DFT results

Formula, Space group, Case, measured, Theory, Remark, Compression modulus [GPa]
cubic NaO6Te2, Fd-3m, -, -, MACE-MPA-0 (machine-learned potential), -, 83
HfNbO4, R-3m, -, -, MACE-MPA-0 (machine-learned potential), -, 273
tetragonal sodium tantalum niobium oxide (Na2TaNbO6), P4/mmm, -, -, PBE, -, 188
rhombohedral Pb2SeTe, R-3m, -, -, PBEsol, -, 49
tetragonal gallium aluminum nitride (Ga4AlN5), I-4, -, -, MACE-MPA-0 (machine-learned potential), -, 157
Pb2ZrTiO6, P4/mmm, -, "PbZr0.5Ti0.5O3 (alloy): bulk modulus 76 GPa (ceramic, sample possibly porous)", SevenNet-l3i5 (machine-learned potential), -, 163
rock-salt tantalum carbide, -, -, bulk modulus 344 GPa (room-temperature experiment of Brown et al. 1966), PBE, -, 330
tetragonal MnPtNi6 intermetallic, P4/mmm, -, -, PET-OMat-S (machine-learned potential), -, 183
SrBaHf2O6, P4/mmm, on the lattice of SrPbHf2O6, -, SevenNet-l3i5 (machine-learned potential), -, 172
rhombohedral Co3Cu3Sn2 intermetallic, R-3m, -, -, MACE-MPA-0 (machine-learned potential), -, 149
tetragonal indium gallium phosphide (InGa4P5), I-4m2, -, -, GFN1-xTB (tight binding), -, 72
orthorhombic CdIn2Se2Te2, Ama2, -, -, MACE-MPA-0 (machine-learned potential), -, 25
trigonal magnesium arsenide, -, -, -, LDA, -, 60
tetragonal beryllium mercury oxide (Be3HgO4), I-42m, -, -, MACE-MPA-0 (machine-learned potential), -, 152
cryolite-type F6LuNa3, -, -, -, PET-MAD-S 1.6 (machine-learned potential), -, 45
AuPO2, R-3m, -, -, PET-OMat-S (machine-learned potential), -, 112
tetragonal Ca4OP2, I4/mmm, on the lattice of Ca4As2O, -, r2SCAN, -, 55
RuCuAl, F-43m, -, -, PBE, doubtful, 144
tetragonal lithium barium strontium bromide (Li2BaSrBr6), P4/mmm, -, -, PET-MAD-S 1.6 (machine-learned potential), -, 32
cubic Ta7W intermetallic, Im-3m, -, -, MACE-MPA-0 (machine-learned potential), -, 223
Ca4Bi2O, I4/mmm, -, -, PET-OMAD-S (machine-learned potential), -, 47
hexagonal aluminum vanadium nitride (Al3V3N8), P-6, -, -, LDA, -, 175
cubic molybdenum iridium silicide (MoIrSi), F-43m, -, -, PBE, -, 219
tetragonal indium aluminum antimonide (In4AlSb5), I-4, -, -, SevenNet-0 (machine-learned potential), -, 40
monoclinic GeRu2Si, P21, -, -, r2SCAN, -, 202
trigonal lithium magnesium aluminum fluoride (LiMgAlF6), P-31c, -, -, SevenNet-0 (machine-learned potential), -, 80
ZrSi, Cmmm, on the lattice of TiSi, -, PBEsol, -, 272
trigonal yttrium scandium aluminum oxide (YScAl2O6), P-3m1, -, -, SevenNet-0+D3(BJ) (machine-learned potential), -, 186
V3Co3SnGeSi2, Pm, -, -, PET-OMat-S (machine-learned potential), -, 138
monoclinic hafnium chromium arsenide (HfCrAs4), Cm, -, -, PET-OMat-S (machine-learned potential), -, 121
tetragonal Ta3Al5 intermetallic, P4/mmm, -, -, PET-OMAD-S (machine-learned potential), -, 138
RuCo3, Pm-3m, -, -, PBE, -, 211